First-principles data

When BiNbO4 (Cmc21) (-1% biaxial strain in the (001) plane) is calculated with PET-OMAD-S (machine-learned potential), the mean atomic volume is 13.6 Å3/atom. In the lab, unstrained BiNbO4 (P-1) shows a volume of 13.55 Å³/atom (diffraction). When Au1 Pt5 (P4/mmm) (ε_biax = +2.4% in the (001) plane) is calculated with HSE06 hybrid DFT (remark: without LO-TO splitting), the maximum zone-center phonon frequency (no LO-TO splitting) is 197 cm⁻¹. When fluorine (F) (R-3m) (at 1.5 gigapascals) is calculated with HSE06+D3, the lowest ω_opt(Γ) (< 0 if imaginary) is 33.54 cm⁻¹. We ran r2SCAN+rVV10 on gallium niobate (GaNbO4) (C2/m) and found that its mean atomic volume is 12.4 Å3/atom. In the lab, GaNbO4 (C2) shows a volume of 12.59 Å³/atom (diffraction). When Ni1 Ta2 Ti1 (P4mm) is calculated with DFT (PBEsol), the D(E) averaged from about 0.2 eV below to about 0.2 eV above EF is 0.830 states/eV per atom, the mean Fermi velocity ⟨vF⟩ is 2.138 10⁵ m/s, the c11 is 299.7 GPa, the c12 is 105.0 GPa, the c13 is 169.7 GPa and the c33 is 251.6 GPa. When Ge1 S2 Se6 Sn3 (Pm) is calculated with r2SCAN+D3(BJ), the ΔE_mix vs. Pmn21 Sn2SSe3 and Pmn21 Ge2SSe3 is 11.48 meV/atom. We ran GAM on Au3 Cu1 Sc1 Sn1 (R3m) (remark: doubtful: the cell and its end members may not have kept one structure) and found that its ΔE_mix vs. F-43m ScCu4Sn and F-43m ScAu4Sn is -6.031 meV/atom. When Ag4 Au2 Nb1 S8 Ta1 (P-4m2) is calculated with HSE06 hybrid DFT, the cell length a is 8.719 Å, the c lattice constant is 5.911 Å, the mass density is 5.010 g cm⁻³, the ⟨dNN⟩ is 2.407 Å, the shortest bond length from S to its first coordination sphere is 2.324 Å and the distance from sulfur to the furthest atom in its first coordination sphere is 2.574 Å. We ran TM on Ag1 Se2 Y1 (C2/m) (ε_biax = +1% in the (010) plane) and found that its calculated Eg (direct) is 1.817 eV. When B2 Bi1 Fe1 O6 (R-3) is calculated with PET-OMat-S (machine-learned potential) (remark: not the ground state), the c44 is 57.24 GPa, the Poisson's ratio (Hill) is 0.310, the vL (polycrystal) is 6.281 km/s, the transverse acoustic velocity vT in polycrystalline form is 3.298 km/s and the Debye temperature (elastic) is 491.6 K. When Co1 Cr1 Fe1 Sn1 (F-43m) is calculated with DFT (PBEsol) (remark: doubtful), the lowest ω_opt(Γ) (< 0 if imaginary) is 163.1 cm⁻¹. When Bi5 Ga3 In2 (I-4m2) (ε_biax = +1.6% in the (100) plane) is calculated with DFT (PBEsol), the mean atomic volume is 34.8 Å3/atom.